At the optPBE-vdW level, intermetallic Hf5Pt3 (No. 115) shows a density of states within about 0.2 eV of the Fermi energy of 0.744 states/eV per atom.

Experimentally, unstrained Gd2O3 (Ia-3) has a highest zone-centre phonon of 569 cm⁻¹ (powder, Raman). According to HISS, hexagonal Gd2O3 (P-3m1) (-3.6% biaxial strain in the (10-10) plane) (remark: without LO-TO splitting) has a top zone-centre optical mode of 517 cm^-1.

According to LDA, SnSi13 (R3m) (remark: doubtful: it includes the strain energy of another functional's geometry) has a ΔE_f of 0.05 eV atom⁻¹.

According to WC, CsAlH2 (Cmcm) has a ΔE_f of -0.31 eV atom⁻¹.

According to SevenNet-0+D3(BJ) (machine-learned potential), In2Bi2Se5 (indium bismuth selenide) (No. 164) (-3% biaxial strain in the (0001) plane) has a strain energy per atom of 8.231 meV per atom and an average in-plane stress (tensile positive) of -1.616 GPa.

According to PBEsol, CuScOSe (No. 129) has a c33 of 140.1 GPa, a c44 of 23.69 GPa, a polycrystalline Poisson's ratio ν (Hill average) of 0.325, a polycrystalline longitudinal sound velocity of 5.146 km/s, a S-wave velocity of the polycrystalline material of 2.621 km/s and a Debye temperature (elastic) of 359.5 K.

At the HSEsol level, Al2GaP2N (No. 44) shows a calculated minimum direct band gap of 1.555 eV.

According to HSE06, intermetallic TiCuAl2 (No. 160) (remark: without LO-TO splitting) has a top zone-centre optical mode of 328 cm^-1.